First-principles data

Mg2SiO4 in P-3m1; PET-OMat-S+D3(BJ) (machine-learned potential); atomic volume: 10.5 Å^3/atom [expt.: Mg2SiO4 (Pnma): volume = 10.34 Å³/atom (296 K, diffraction)]
MnVC2 in Amm2; PW91; DOS within ~0.2 eV of EF: 0.649 states/eV per atom; mean Fermi velocity ⟨vF⟩: 3.026 10⁵ m/s; spin polarization ratio near the Fermi energy: -28.69 %; largest atomic spin magnetic moment: 0.723 μ_B
dolomite-type SrB2SnO6; GW (G₀W₀@PBE); computed direct band gap: 6.790 eV
NaNbN2 in R-3m, +1% uniaxial strain along [1-100]; PBE; total energy per atom referenced to zero strain: 1.296 meV per atom; stress along the uniaxial loading direction (positive for tension): 3.607 GPa
Hf3SnO8 in P2/m; HSE06@PBE; computed bandgap energy: 4.99 eV
Ta4Co7Ge6 in Im-3m; PBE+rVV10L; DOS within ~0.4 eV of EF: 0.787 states/eV per atom; spin polarization ratio near the Fermi energy: 16.04 %; largest atomic spin magnetic moment: 0.640 μ_B
Au5Bi in R32; PW91 (remark: without LO-TO splitting); highest optical phonon frequency at Γ: 139 cm^-1
Mn3NiN in P4/mmm; PET-OMat-S (machine-learned potential); bulk modulus B0: 148 GPa
Na2Bi2O3Se in Imm2; HSE06@PBE; computed direct band gap: 2.389 eV
thenardite (Na2SO4) in Fddd, +4.5% biaxial strain in (001), no Poisson relaxation; RPBE; electron band mass: 0.54 m_e
Al2B2Sb3P in P-6m2; LDA; atomic volume: 19.8 Å^3/atom
Sn3GeSi2N8 in Pm, +1.5% biaxial strain in the (100) plane, other dimensions held; r2SCAN (remark: doubtful); hole effective mass (harmonic mean over directions): 1.759 m_e